zb-GaN layer (thickness d = 40 µm, doping N = 2 × 10¹⁵ cm⁻³)
functional: PBE bands corrected to HSE06 with PBE electron-phonon scattering, in energy-diffusion and device equations
BV: 2900 V

GaSbO4 in P21/c
functional: r2SCAN+rVV10
crystal density: 6.59 g cm⁻³
energy above the convex hull of competing phases: -102 meV atom⁻¹
cohesive energy per atom: 4.74 eV/atom
expt.: GaSbO4 (tetragonal, P42/mnm): density = 6.54 g/cm³ (powder, experimental density)

PrHoAl<sub>4</sub> in Immm
functional: r2SCAN
remark: 4f moments left out
net magnetization: 0.0 Bohr magnetons per atom
expt.: Ho0.5Pr0.5Al2 (alloy): saturation moment per atom = 1.13 μB (4.2 K)

CdZn4Cl10 in C2/m
functional: r2SCAN+rVV10
ΔH<sub>f</sub>: -1.4 eV/atom

YInF6 in P-6
functional: r2SCAN+rVV10
energy above the convex hull of competing phases: 42 meV atom⁻¹

NiSi2 on Si, type A, 1/3 P in plane 2, doped to 2.5 × 10²⁰ cm⁻³
functional: VASP (PBE)
n-type SBH: -0.160 eV
depth of the Fermi level in the slab's own bands: 0.16 eV
log₁₀ ρ<sub>c</sub> (p-type): -7.92 Ω cm²

Os/Ru(0001) at −1% strain, 50 °C, 5 Pa
functional: RPBE
remark: counted from water less hydrogen
ΔE_O: 0.09 eV

Dy<sub>2</sub>GeMoO<sub>8</sub> in I-4m2
functional: r2SCAN
volume: 14 Å³/atom

TlTaO3 in Fd-3m
functional: r2SCAN+rVV10
ΔH<sub>f</sub>: -2.5 eV/atom

LaRu<sub>3</sub>B<sub>2</sub> in P6/mmm
functional: PBE
volume: 14 Å³/atom
expt.: volume = 13.63 Å³/atom (diffraction)

annealed (750 °C, 3 s) Ge stack of 30 nm with Ga at 1×10²⁰ per cm³ atop a substrate with As at 1.5×10¹⁷ per cm³
functional: VASP (PBE)
active dopant conc. (surface): 9.99 10¹⁹ cm⁻³

CuPO<sub>4</sub> in C2/c
functional: DD-r2SCANH with spin-orbit coupling
DD-r²SCANH direct–fundamental gap difference E<sub>g</sub>,dir − E<sub>g</sub>: 0.00 eV

BiPtI in P-3m1
functional: r2SCAN+rVV10
crystal density: 10.25 g cm⁻³
energy above the convex hull of competing phases: 107 meV atom⁻¹
cohesive energy per atom: 3.61 eV/atom
N(E<sub>F</sub>): 0.32 per eV per atom

FeSn2 in I4/mcm
functional: r2SCAN
maximum local magnetic moment: 2.50 Bohr magnetons
magnetisation μ<sub>0M</sub>: 0.00 T
magnitude of the spin polarization at the Fermi level: 0.0 %
energy change from FM to the most stable non-FM ordering: -63 meV per magnetic atom
expt.: ordered moment = 1.6 μB (tetragonal, for Fe, neutron diffraction)

LiIr in P-6m2
functional: PBE
net magnetization: 0.0 Bohr magnetons per atom

Zr2Pt2In in P4/mbm
functional: r2SCAN
calculated E<sub>g</sub>: 0.0 eV

CaCuAs in P4/nmm
functional: r2SCAN
ΔH<sub>f</sub>: -0.9 eV/atom

fluorite-type CuAl2 in Fm-3m, (110) surface
functional: r2SCAN
specific surface energy: 1.4 J m⁻²

ZrRu (B<sub>2</sub>) at ruthenium richness 0.5
functional: Quantum ESPRESSO (PBE, unrelaxed)
average surface energy: 2.08 J m⁻²
share of {100} facets: 21.7 %
average work function: 3.36 eV

ZrPtSi in F-43m, helium interstitial (He<sub>i</sub>)
functional: r2SCAN
interstitial helium binding energy: -1.14 eV
volume change on inserting one He atom: 2.7 Å³
He-induced change in net cell magnetic moment (one atom added): 0.00 Bohr magnetons

D022 TaPd<sub>3</sub>
functional: r2SCAN+rVV10
net magnetization: 0.0 Bohr magnetons per atom

TiC/(AlN)_13/GaN stack with ε = −2.4% and In at channel plane 3
functional: PBEsol
remark: planes in order from the GaN
carrier density per unit area: 16.6 10¹²/cm²
barrier height (mean): 2.35 eV
minimum rumpling of a nitride plane: 0.60 Å
depth of the channel electron gas: 5.78 Å
sub-band separation: 1.17 eV

MgPd<sub>3</sub> in P6<sub>3</sub>/mmc
functional: r2SCAN
ΔH<sub>f</sub>: -0.5 eV/atom

ScGeO<sub>2</sub>N in C2/m
functional: HSE06
ΔH<sub>f</sub>: -2.0 eV/atom

NbPtSi in Pnma
functional: r2SCAN
ΔH<sub>f</sub>: -0.9 eV/atom

In2Ge2O7 in Fd-3m
functional: r2SCAN
ΔH<sub>f</sub>: -1.8 eV/atom

Li<sub>2</sub>Ca<sub>3</sub>S<sub>4</sub> in P6<sub>3</sub>mc
functional: HSE06
calculated E<sub>g</sub>: 3.8 eV

Li<sub>2</sub>CaO<sub>2</sub> in P-3m1
functional: r2SCAN
crystal density: 2.74 g cm⁻³
cohesive energy per atom: 4.63 eV/atom

Sr<sub>2</sub>WO<sub>5</sub> in Pnma
functional: r2SCAN
elongation of the Wulff shape: 1.29
flatness of the minimum-surface-energy crystal shape: 1.11
area fraction of the dominant facet family in the Wulff shape: 39 %
weighted surface energy of the Wulff shape: 0.76 J m⁻²
formation energy E<sub>f</sub> of 5 nm NPs: -2.872 eV/atom
equilibrium morphology sphericity: 0.91

La3Tl5 in Cmcm, (112) surface
functional: r2SCAN
specific surface energy: 0.8 J m⁻²

CaLa2Cu3Si3 in P-6m2, (0001) surface
functional: r2SCAN
work function: 1.8 eV

CuAl2-type TiN<sub>2</sub> (112)
functional: PBE
specific surface energy: 1.8 J m⁻²